DFT results

r2SCAN gives Al₅PBi₂Sb₂ in No. 160 a volume per atom of 29 Å³/atom.

vdW-DF2 predicts that Bi2Sn3As6 in R3m has a volume per atom of 30 Å³/atom.

r2SCAN gives RbH₂SeI in No. 51 a volume per atom of 34 Å³/atom.

r2SCAN predicts that zirconium disilicide in No. 63 (+3% [100] uniaxial strain) has a volume per atom of 17 Å³/atom. In the lab, unstrained ZrSi2 (Cmcm) shows a volume of 16.79 Å³/atom (diffraction).